Simulation summary

LDA predicts that B8 BeSe has a mean electron effective mass of 0.42 electron masses.
BLYP+SOC gives Si$_{3}$Ta$_{5}$ in #140 (in the Pu$_{5}$Si$_{3}$ lattice) a density of states within about 0.4 eV of the Fermi level of 0.618 states/eV per atom.
PBEsol predicts that AsB$_{4}$PSb$_{2}$ in #38 has a hole mass (harmonic mean over directions) of 0.232 m_e.
LDA predicts that a 2D form of SSe$_{3}$Ti$_{2}$ (in the Sn$_{2}$SSe$_{3}$ lattice) (remark: doubtful: the cells may differ in a second way, such as a distortion that only some of them made, so their differences needn't come from the stated change) has a calculated band gap of 0.38 eV.
r2SCAN predicts that wurtzite-stannite Ag$_{2}$GeHgS$_{4}$ has a calculated smallest direct gap of 0.620 eV.
rev-vdW-DF2 predicts that Hf3TiO8 in Pmmm (at 4.5 GPa) has a volume of 10.2 Å³ per atom.
HSE12s gives Al$_{3}$As$_{8}$Ga$_{3}$In$_{2}$ in #156 (ordered P3m1 structure with 40% unlike-atom pairs) a calculated smallest direct gap of 1.062 eV.
PET-OMat-S (machine-learned potential) gives Hf3ZrPd4Ge4 in Pm (-0.5% biaxial strain in the (001) plane) an energy relative to the unstrained cell of 0.706 meV/atom and a mean in-plane stress, positive in tension of -1.332 GPa.
r²SCAN+rVV10 gives CdGeGa2O5 in P3m1 a formation energy of -1.47 eV per atom.
r2SCAN predicts that FeIr$_{2}$ in #12 (spin-parallel state) has a net magnetic moment of 1.11 μB per atom.
PBEsol gives Cl$_{4}$LiLu in #88 (ε$_{biax}$ = +1.2% in the (100) plane) a volume of 21.4 Å³ per atom.
rVV10 gives C$_{4}$H$_{12}$F$_{4}$O$_{2}$Se$_{2}$Sn$_{2}$ in #2 (+2.4% [100] uniaxial strain, lateral dimensions fixed) a hole mass (harmonic mean over directions) of 2.600 m_e, an energy relative to the unstrained cell of 0.408 meV/atom and a uniaxial stress, positive in tension of 0.439 GPa.
HSE06+D3(BJ) predicts that C18H16N4O2 in P-1 (at 2 GPa) (remark: doubtful) has a mean electron effective mass of 8.04 electron masses.
evGW0@r²SCAN predicts that fluorite-type O$_{2}$Si has a calculated smallest direct gap of 3.737 eV. Measurements on O2Si (P42/mnm) find an optical gap of 8.75 eV (single crystal, 290 K, optical absorption threshold).
PBEsol gives Ba$_{4}$P$_{2}$S in #227 (remark: without LO-TO splitting) a highest zone-center phonon frequency of 238 cm⁻¹.
r2SCAN gives ThCuSbO in P4/nmm a density of 9.576 g/cm³, a mean distance to the nearest neighbour of 2.522 Å, a lattice constant a of 4.101 Å, a lattice constant c of 8.935 Å and a mean distance from the Sb site to its 4 nearest neighbours of 2.615 Å.
PBEsol gives AlB3As4 in R3m (+1% uniaxial strain along [1-100]) a volume of 15.8 Å³ per atom.
r2SCAN gives Ti2Pt3Ni3 in Pmmm (-0.5% uniaxial strain along [010]) (remark: doubtful: the average over energy may be far from the value at the Fermi level itself, and can even change the other way) a density of states within about 0.2 eV of the Fermi level of 0.298 states/eV per atom.
PBEsol+DMFT gives PtS$_{6}$V$_{2}$ in #12 (P = 3 GPa) a largest lasting moment of a d shell in the paramagnet of 0.035 μB, a largest instantaneous moment of a d shell of 1.749 μB and a mass enhancement of the quasiparticles of 1.060.
HSE12s+SOC gives B$_{3}$Nb$_{2}$V$_{2}$ in #12 a density of states within about 0.2 eV of the Fermi level of 0.279 states/eV per atom.
PBEsol+SOC gives Ag$_{2}$GeNaSi in #107 (in the SrAg$_{2}$GeSi lattice) a density of states within about 0.2 eV of the Fermi level of 0.440 states/eV per atom.
r²SCAN+D3(BJ) predicts that As$_{2}$Bi$_{4}$Se$_{3}$ in #164 (+1.5% uniaxial deformation along [1$\bar{1}$00]) has a calculated smallest direct gap of 0.458 eV.
DD-PBE0+SOC predicts that Bi$_{2}$C$_{15}$O$_{15}$W$_{3}$ in #2 (P = 1.5 GPa) has a calculated band gap of 2.77 eV.
MACE-MPA-0 (machine-learned potential) gives BiGaMg$_{2}$O$_{6}$ in #146 a volume of 11.5 Å³ per atom.